At the PBEsol level, trigonal Mg3SeTe2 (#156) shows a directional harmonic mean hole mass ⟨1/m_h*⟩⁻¹ of 0.554 m_e.
Measurements on unstrained SiC (P3m1) find a volume of 10.34 Å³/atom (diffraction). According to Tersoff (force field), 15R-SiC (-0.75% equibiaxial strain in (0001)) has a cell volume per atom of 10.2 Å3/atom.